When ordered In₀.₇₅Ga₀.₂₅As (P4̄m2, #115) (+1.5% equibiaxial strain in (110), other strain components zero) is calculated with HSE06 hybrid DFT, the calculated VBM–CBM gap is 0.32 eV. Experiment gives unstrained In0.75Ga0.25As (alloy, F-43m) a band gap of 0.57 eV (12 K, band-to-band photoluminescence peak). When CaPd₂Zn₂ (Fmmm, #69) is calculated with HSEsol, the calculated VBM–CBM gap is 0.00 eV. We ran HSE06 hybrid DFT on La₂PdPtIn₂Ga₄ (C222, #21) and found that its calculated VBM–CBM gap is 0.00 eV. When OsGa₃ (P4₂/mnm, #136) is calculated with HSE06 hybrid DFT, the calculated VBM–CBM gap is 1.16 eV. We ran WC on BaSrSn₂Te₄ (P2/m, #10) and found that its calculated VBM–CBM gap is 1.11 eV. When Ti₂WCu₆ (P6/mmm, #191) is calculated with LDA (VWN), the calculated VBM–CBM gap is 0.00 eV. We ran r2SCAN meta-GGA on SrGeP₂ (I4̄2d, #122) and found that its calculated VBM–CBM gap is 0.97 eV. When Ba4Zr3PbO12 (Im-3m) is calculated with r²SCANh, the calculated VBM–CBM gap is 3.77 eV.